| Compound | Symmetry | Case | experiment | Functional | Volume [Å³/atom] |
|---|---|---|---|---|---|
| Cr2GaC | R3m | - | - | HSE06 hybrid DFT | 10.7 |
| BaCaS₂ | R3̄m | - | - | SevenNet-l3i5 (machine-learned potential) | 28.3 |
| TiFeCoGa | F-43m | - | - | r2SCAN meta-GGA | 11.9 |
| CaIrZn | Imma | - | - | N12 | 17.7 |
| Sc2SiO5 | Cmc21 | - | - | HSE06 hybrid DFT | 11.5 |
| RbKLiAs | P21/m | - | - | HSE06 hybrid DFT | 32.2 |
| MgZn₃O₄ | I4/mmm | - | - | DFT-LDA | 9.3 |
| Y₆Zn₄AlGa | C2/m | - | - | r2SCAN meta-GGA | 22.8 |
| Ga3AlN3P | P3m1 | - | - | SevenNet-0 (machine-learned potential) | 13.6 |
| MgPd5 | Cmmm | - | - | r²SCAN+SOC | 15.1 |
| Pt2GeSi | Pmn21 | - | - | SCAN | 15.3 |
| Tl₂Na₂TiTe₄ | C222 | - | - | r2SCAN meta-GGA | 42.0 |
| CaLu₂O₄ | Fd3̄m | - | CaLu2O4 (Pnma): volume = 13.29 Å³/atom (diffraction) | PET-OMat-S+D3(BJ) (machine-learned potential) | 14.7 |
| Cd₂HgZnS₄ | Cm | - | - | WC | 23.8 |
| Zr2VRh | P4/mmm | - | - | r2SCAN meta-GGA | 17.8 |
| Ga₃AlN₄ | R3m | +1.6% strain applied along the [112̄0] axis | - | r²SCAN+rVV10 | 11.2 |
| Sc₃LiAl₂ | P4/mmm | - | - | r2SCAN meta-GGA | 20.0 |
| Hf₃TaO | Pm3̄m | - | - | r2SCAN meta-GGA | 17.5 |
| HgHfCl6 | R-3 | +4.5% uniaxial strain along [0001] | - | r2SCAN meta-GGA | 26.1 |
| HfSn₂S₃Se₃ | P3m1 | - | - | rVV10 | 25.0 |
| Ga₈TeSe₇ | P3m1 | - | - | r²SCAN+D3(BJ) | 25.3 |
| Li₂SiN₂ | I4/mmm | - | - | DFT (PBEsol) | 13.6 |
| MoCo | P4/mmm | - | - | DFT (PBEsol) | 12.5 |
| Hf₂PS₂ | R3̄m | - | - | rVV10 | 20.9 |
| BaSrLuAsO₆ | F4̄3m | - | - | MACE-MPA-0 (machine-learned potential) | 13.4 |
| HfSi₂ | P6₄22 | - | HfSi2 (Cmcm): volume = 16.23 Å³/atom (diffraction) | optB88-vdW | 16.5 |
| Cd3SnSe4 | I-42m | +1% uniaxial strain along [100] | - | r²SCAN+D3(BJ) | 30.7 |
| Sn6Si3Ge | R3m | at 6 GPa | - | r²SCAN+SOC | 26.6 |
| NbIrRhPt | Pmmm | - | - | HSE03 | 14.8 |
| W | Cccm | - | W (Im-3m): volume = 15.85 Å³/atom (diffraction) | r2SCAN meta-GGA | 16.3 |
| NiCu₂ | I4/mmm | -1.6% strain applied along the [110] axis | - | HSE06 hybrid DFT | 11.3 |
| InGa₂AlAs₄ | Amm2 | - | - | r2SCAN meta-GGA | 24.2 |